Si-III, at 6 GPa / GFN1-xTB (tight binding) (remark: without LO-TO splitting) / top zone-centre optical mode 458 1/cm; vs experiment: Si (diamond, Fd-3m) at ambient pressure: highest zone-centre phonon = 520.2 cm⁻¹ (single crystal, 298 K, Raman scattering)
hexagonal PbCsCO3F (space group P-6m2) / r2SCAN (remark: without LO-TO splitting) / top zone-centre optical mode 1425 1/cm; vs experiment: highest zone-centre phonon = 1407 cm⁻¹ (vibrational spectroscopy)
monoclinic CuScSrTe3 (space group P21/m) / r2SCAN (remark: without LO-TO splitting) / top zone-centre optical mode 233 1/cm
rhombohedral SnCa3Sr3S8 (space group R-3m), uniaxial strain ∥ [11-20]: -1.5% / r2SCAN (remark: without LO-TO splitting) / top zone-centre optical mode 277 1/cm
NaAuTe (space group F-43m) / optB88-vdW (remark: without LO-TO splitting) / top zone-centre optical mode 172 1/cm
orthorhombic LiKO (space group Cmce), under +0.75% shear between [100] and [010] / r2SCAN (remark: without LO-TO splitting) / top zone-centre optical mode 677 1/cm
tetragonal AgKSe (space group P4/nmm) / r2SCAN (remark: without LO-TO splitting) / top zone-centre optical mode 145 1/cm
KNaAg2C4N4 (space group P2/m) / HSE06 (remark: without LO-TO splitting) / top zone-centre optical mode 2261 1/cm
Ca4Au4AsP3 (space group Imm2) / PET-OMat-S (machine-learned potential) (remark: without LO-TO splitting) / top zone-centre optical mode 298 1/cm
hexagonal PbMn3 (space group P63/mmc) / PBEsol (remark: without LO-TO splitting) / top zone-centre optical mode 252 1/cm
CaMgLaAg (space group F-43m) / PET-MAD-S 1.6 (machine-learned potential) (remark: without LO-TO splitting) / top zone-centre optical mode 206 1/cm
trigonal ZrTlLiF6 (space group P312), -1.5% (0001) biaxial strain / PBEsol (remark: without LO-TO splitting) / top zone-centre optical mode 569 1/cm
monoclinic ZnHg2Cd2Te5 (space group Cm) / PET-MAD-S 1.6 (machine-learned potential) (remark: without LO-TO splitting) / top zone-centre optical mode 172 1/cm
WCu3 (space group Pm-3m) / CHGNet 0.3.0 (machine-learned potential) (remark: without LO-TO splitting) / top zone-centre optical mode 207 1/cm
rhombohedral Ga3In2P4Sb (space group R3m), +1.6% (0001) biaxial strain / PET-MAD-S 1.6 (machine-learned potential) (remark: without LO-TO splitting) / top zone-centre optical mode 367 1/cm
Mg2NiPd (space group Fm-3m), on the lattice of Mg2NiCu / optPBE-vdW (remark: without LO-TO splitting) / top zone-centre optical mode 302 1/cm